crystal & symmetry & case & theory & remark & result & measured \\
\hline
Ta2MoCN2 & Amm2 & (010) surface, 13.6 Å film & SevenNet-l3i5 (machine-learned potential) & - & surface energy 2.59 J/m2 & - \\
rhombohedral WRu(11-20) surface & #166 & t_film = 4.1 Å & DFT (PBEsol) & - & density of states within about 0.2 eV of the Fermi level 1.014 states/eV per atom & - \\
epsilon-TiO & - & Pb atom occupying a Ti lattice site (6-fold site), doped with 11.1% lead & GFN1-xTB (tight binding) & - & density of states within about 0.4 eV of the Fermi level 1.355 states/eV per atom & - \\
monoclinic ordered Sn0.5Ge0.5O2(0 1 0) surface & #14 & t_film = 4.7 Å & MACE-MPA-0 (machine-learned potential) & - & surface energy 0.91 J/m2 & - \\
TaGeSi & Fdd2 & (010) surface, 8.7 Å film & DFT (PBE) & - & work function 4.54 eV & - \\
omeiite (OsAs2) & - & Ge atom occupying an As lattice site, substitution level 1/16 & PET-OMat-S+D3(BJ) (machine-learned potential) & - & substitution energy 0.54 eV & - \\
CrVO4-III & - & - & PET-OMat-S+D3(BJ) (machine-learned potential) & - & volume 11.9 Å³/atom & volume = 11.38 Å³/atom (diffraction) \\
monoclinic La3Al11 & #12 & neutral La vacancy (site 2 of 2), La-rich case, periodic cell with 28 atoms & DFT (PBE) & doubtful: it includes the strain energy of another functional's geometry & formation energy 3.18 eV & - \\
bcc Fe & - & neutral monovacancy, supercell size: 32 atoms, reference: pure elements & DFT (PBEsol) & - & formation energy 2.49 eV & Fe (α, Im-3m): vacancy formation energy = 1.6 eV (paramagnetic) \\
karrooite (MgTi2O5) & #63 & (0 0 1) face, t_film = 10.0 Å & DFT (PBEsol) & - & ionization energy 6.13 eV & - \\
tetragonal Fe2CoMn2 & #107 & Pt atom occupying a Mn lattice site (8-fold site), substitution level 1/10 & DFT (PBEsol) & - & lattice constant a 2.775 Å; lattice constant c 14.33 Å; mean distance from the doped site to its 8 nearest neighbours 2.530 Å; change in volume per atom 1.180 % & - \\
hexagonal HgS(10-10) surface & #186 & t_film = 7.4 Å & DFT-LDA & - & electron affinity 5.16 eV & - \\
wolframite-type ScNbO4(0 0 1) surface & - & t_film = 5.1 Å & DFT (PBEsol) & - & ionization energy 6.90 eV & - \\
WGeSi & I4mm & (110) surface, 4.6 Å film & vdW-DF & - & work function 4.42 eV & - \\
alpha-quartz SiO2(0001) surface & #154 & t_film = 7.3 Å & HSE06@PBE & - & calculated band gap 5.52 eV & bulk SiO2 (quartz, P3121): band gap = 9.0 eV (approximate) \\
sellaite (MgF2) & - & (0 0 1) face, t_film = 9.3 Å & PBE0@PBE & - & calculated smallest direct gap 9.011 eV & bulk MgF2 (P42/mnm): optical gap = 11.8 eV (single crystal) \\